Simulation summary

| Crystal | Space group | Case | Functional | Remark | Volume [Å^3/atom] | experimental value |
|---|---|---|---|---|---|---|
| SnSi3C4 | Amm2 | -1.6% uniaxial strain along [100] | DFT-PBEsol | - | 11.5 | - |
| GdO₂Y | R3m | -2% biaxial strain parallel to (0001) | MACE-MPA-0 (machine-learned potential) | - | 18.8 | - |
| GeSc2Se2Te2 | I-4m2 | +0.8% biaxial strain in the (001) plane | SevenNet-l3i5 (machine-learned potential) | - | 27.0 | - |
| AgCo₃ | Pmmm | -3% biaxial strain parallel to (001) | DFT-PBEsol | - | 11.9 | - |
| Co₂NbPdSi₄ | Pm | P = 8 GPa | DFT-PBEsol | - | 12.2 | - |
| Se₂Ta | P6₃/mmc | - | optB88-vdW | - | 23.0 | volume 21.58 Å³/atom (diffraction) |
| CaMg₂Sb₂ | P-3m1 | +2.4% biaxial strain parallel to (10-10) | PET-MAD-S 1.6 (machine-learned potential) | - | 29.4 | unstrained CaMg2Sb2 (P-3m1): volume 28.51 Å³/atom (diffraction) |
| Nb₃Sb | Pm-3n | +0.8% [001] uniaxial strain | PET-OMat-S (machine-learned potential) | - | 18.9 | unstrained Nb3Sb (Pm-3n): volume 18.19 Å³/atom (diffraction) |
| FNPbSr | R3m | - | SevenNet-0 (machine-learned potential) | doubtful: it relaxed to a cell whose proportions differ from the given one's by over 8% | 23.3 | - |
| Cr3Ru3P2 | Pm | +1% biaxial strain in the (010) plane | PET-MAD-S 1.6 (machine-learned potential) | - | 12.8 | - |
| BCZn | P-6m2 | - | DFT-PBE | doubtful | 10.0 | - |
| rock-salt SnTe | Fm-3m | +2% biaxial strain in the (001) plane | DFT (LDA) | - | 31.6 | unstrained SnTe (Fm-3m): volume 31.55 Å³/atom (diffraction) |